{"formula": "MnPd", "sg": "R-3m, #166", "xc": "GGA-PBE", "remark": "not the ground state", "mean atomic volume [Å³/atom]": 15, "measured": "MnPd (P4/mmm): volume 14.84 Å³/atom (diffraction)"}
{"formula": "Ga2O3", "sg": "C2/c, #15", "xc": "GGA-PBE", "mean atomic volume [Å³/atom]": 14, "measured": "Ga2O3 (C2/m): volume 10.44 Å³/atom (273 K, diffraction)"}
{"formula": "InB2As3", "sg": "Cmc2_1, #36", "case": "external pressure of 16 GPa", "xc": "GGA-PBE", "mean atomic volume [Å³/atom]": 16}
{"formula": "HfSi3C2Ge2", "sg": "R3m", "xc": "PET-OMat-S (machine-learned potential)", "mean atomic volume [Å³/atom]": 15}
{"formula": "Ni", "sg": "Fm-3m", "xc": "PET-OMat-S (machine-learned potential)", "mean atomic volume [Å³/atom]": 11, "measured": "volume 10.94 Å³/atom (diffraction)"}
{"formula": "Li2PtC2", "sg": "P-3m1", "case": "+1% uniaxial strain along [11-20]", "xc": "r²SCAN", "mean atomic volume [Å³/atom]": 13}
{"formula": "AuCu2", "sg": "P-3m1", "xc": "MS2", "mean atomic volume [Å³/atom]": 14}
{"formula": "MgZnNBr", "sg": "R3m, #160", "case": "external pressure of 1.5 GPa", "xc": "MACE-MPA-0+D3(BJ) (machine-learned potential)", "mean atomic volume [Å³/atom]": 14}
{"formula": "rutile GeO2", "sg": "P42/mnm", "case": "+1% biaxial strain in the (001) plane", "xc": "PET-MAD-S 1.6 (machine-learned potential)", "mean atomic volume [Å³/atom]": 9, "measured": "unstrained GeO2 (P42/mnm): volume 9.22 Å³/atom (diffraction)"}
{"formula": "TiSi2O6", "sg": "C2, #5", "case": "+2% [010] uniaxial strain", "xc": "MACE-MPA-0 (machine-learned potential)", "mean atomic volume [Å³/atom]": 15}
{"formula": "PtTe2", "sg": "P-3m1, #164", "xc": "LDA", "mean atomic volume [Å³/atom]": 23, "measured": "volume 24.43 Å³/atom (diffraction)"}
{"formula": "C49-TiSi2", "xc": "GGA-PBEsol", "mean atomic volume [Å³/atom]": 14, "measured": "TiSi2 (Fddd): volume 14.14 Å³/atom (diffraction)"}
{"formula": "Ba3Si6N4O9", "sg": "P3", "case": "-3% biaxial strain in the (0001) plane", "xc": "GGA-PBEsol", "mean atomic volume [Å³/atom]": 14}
{"formula": "Si2Bi2O", "sg": "I4/mmm, #139", "xc": "MACE-MPA-0 (machine-learned potential)", "mean atomic volume [Å³/atom]": 32}
{"formula": "In3AlSb3As", "sg": "R3m, #160", "xc": "GGA-PBE", "mean atomic volume [Å³/atom]": 33}
{"formula": "L12 TiNi3", "sg": "Pm-3m, #221", "xc": "GGA-PBEsol", "mean atomic volume [Å³/atom]": 11, "measured": "TiNi3 (P63/mmc): volume 11.67 Å³/atom (diffraction)"}